Compound  Space group  System  Theory  Result  measured
Fe3Ni8  C2/m, No. 12  -  DFT-r2SCAN  rigidity modulus 96 GPa; modulus of elasticity 249 GPa  -
LiBrO4  I-4  -  the RPA on formation and cohesion (on r²SCAN's orbitals)  cohesive energy E_coh from ACFDT-RPA 2.42 eV/atom; E_f (RPA) -0.349 eV/atom  -
chalcopyrite-type CuPN2  -  -  DFT-r2SCAN  volume per atom 9.5 Å3/atom  -
Ba3SrSb2O9  P-1, No. 2  (2-10) facet  DFT-r2SCAN  γ_surf 1.01 J/m²  -
ordered In0.75Ga0.25Bi  P-43m, No. 215  -  r²SCAN+rVV10  bulk modulus B 23 GPa  -
NaSrAsO4  P61, No. 169  -  DFT-r2SCAN  magnetization M 0.00 μ_B/atom  -
Ti2TaSn  Fm-3m  double counting: fixed, bands: r2scan, kelvin: 600  r²SCAN+DMFT at 600 K with a fixed double counting, paramagnetic  PM-state E_gap (DMFT) 0.0 eV; DFT+DMFT mass enhancement factor 1.13; Sommerfeld coefficient γ per formula unit from DMFT 8.4 mJ/(mol K²); long-lived local magnetic moment (DMFT) 0.08 μ_B; equal-time local moment from DMFT 1.613 μ_B  -
AlCrF6  Fm-3m, No. 225  -  DFT-r2SCAN  volume per atom 12.7 Å3/atom  -
CaBe2N2  I4/mcm, No. 140  -  DFT-r2SCAN  volume per atom 10.5 Å3/atom  volume 10.64 Å³/atom (diffraction)
Fe7Co  Im-3m  -  PBEsol+DMFT at 600 K with a fixed double counting  magnetic-ion contribution to the states at the poorer edge of the DMFT gap (0 if there is no gap or a wide band sets it) 0.00 %; DMFT lasting moment m averaged over the Fe sites 1.91 μ_B  -
MnZnGe  F-43m, No. 216  -  DFT-r2SCAN  ΔEf 0.05 eV/atom  -
LaNiIrO6  P312  -  DFT-r2SCAN  volume per atom 12.7 Å3/atom  -